{"formula": "hexagonal FeInO₃", "lab value": "volume 11.67 Å³/atom (296 K, diffraction)", "xc": "r²SCAN, at 300 K with vibrations", "volume at 300 K with vibrations by r2SCAN [Å³ per atom]": 11.85}